DFT results

- calcium nitride (Ca<sub>3</sub>N<sub>2</sub>) (space group P-3m1): HSE06 calculated direct band gap 2.95 eV, calculated band gap with SOC 2.82 eV; vs experiment: Ca3N2 (α, anti-bixbyite, Ia-3): band gap 1.55 eV
- CsCeCoSe<sub>3</sub> (space group Cmcm): HSE06 calculated direct band gap 1.55 eV
- Na<sub>2</sub>MgSn (space group P6<sub>3</sub>/mmc): HSE06 calculated direct band gap 0.50 eV, calculated band gap with SOC 0.12 eV, calculated minimum direct band gap with spin-orbit coupling 0.36 eV
- GdCu3(OH)6Cl3 (space group P-3m1): HSE06 calculated direct band gap 3.99 eV
- Li<sub>2</sub>CaNb<sub>2</sub>O<sub>7</sub> (space group Imm2): HSE06 calculated direct band gap 4.41 eV, calculated band gap with SOC 3.77 eV
- KLi<sub>2</sub>(OH)<sub>3</sub> (space group P2<sub>1</sub>/m): HSE06 calculated direct band gap 6.62 eV, calculated band gap with SOC 6.62 eV
- EuTi(BO<sub>3</sub>)<sub>2</sub> (space group R-3): HSE06 calculated direct band gap 0.94 eV
- KP5 (space group Pmc21): HSE06 calculated direct band gap 2.00 eV, calculated band gap with SOC 1.95 eV
- NaNpGeO<sub>5</sub> (space group C2/c): r²SCAN calculated direct band gap 1.19 eV, calculated band gap with SOC 0.81 eV
- Cs<sub>2</sub>(OH)At (space group P2<sub>1</sub>/m): HSE06 calculated direct band gap 3.90 eV, calculated band gap with SOC 3.29 eV, calculated minimum direct band gap with spin-orbit coupling 3.29 eV
- rubidium tetrafluoroferrate(III) (RbFeF<sub>4</sub>) (space group P4/mbm): HSE06 calculated direct band gap 4.93 eV
- Li<sub>4</sub>CoPdO<sub>6</sub> (space group C2): HSE06 calculated direct band gap 2.78 eV
- Cm<sub>2</sub>O<sub>2</sub>(SO<sub>4</sub>) (space group C2/c): HSE06 calculated direct band gap 6.12 eV, calculated band gap with SOC 5.33 eV
- SrAgBiF<sub>6</sub> (space group P4<sub>2</sub>nm): HSE06 calculated direct band gap 5.22 eV, calculated band gap with SOC 4.46 eV, calculated minimum direct band gap with spin-orbit coupling 4.52 eV
- monoclinic dysprosia (space group C2/m): HSE06 (remark: 4f levels left out) calculated direct band gap 5.75 eV; vs experiment: Dy2O3 (Ia-3): band gap 4.9 eV
- KBe<sub>2</sub>GaF<sub>8</sub> (space group C2/m): HSE06 calculated direct band gap 8.70 eV, calculated band gap with SOC 8.62 eV
- CaMgMnO<sub>4</sub>F (space group C2/c): HSE06 calculated direct band gap 3.59 eV
- Ba2ZnHfS5 (space group Cmc21): HSE06 calculated direct band gap 2.03 eV, calculated band gap with SOC 1.90 eV, calculated minimum direct band gap with spin-orbit coupling 2.01 eV
- Rb3K2IrO6 (space group C2/m): HSE06 calculated direct band gap 1.03 eV
- Li<sub>3</sub>Y<sub>2</sub>PuTe<sub>6</sub> (space group C2/m): r2SCAN+rVV10 calculated direct band gap 0.90 eV, calculated band gap with SOC 0.73 eV
- Rb<sub>3</sub>Sb<sub>2</sub>Br<sub>9</sub> (space group P2<sub>1</sub>/c): HSE06 calculated direct band gap 2.81 eV, calculated band gap with SOC 2.55 eV, calculated minimum direct band gap with spin-orbit coupling 2.55 eV; vs experiment: Rb3Sb2Br9 (P-3m1): optical gap 2.48 eV, optical gap 2.48 eV (at an unstated temperature)
- CoSe (space group Pmmn): HSE06 calculated direct band gap 0.92 eV
- Hf(BH<sub>4</sub>)<sub>4</sub> (space group P-43m): r2SCAN+rVV10 calculated direct band gap 5.84 eV, calculated band gap with SOC 5.80 eV
- C16H16BeN2O3 (space group P-1): HSE06 calculated direct band gap 3.22 eV, calculated band gap with SOC 3.20 eV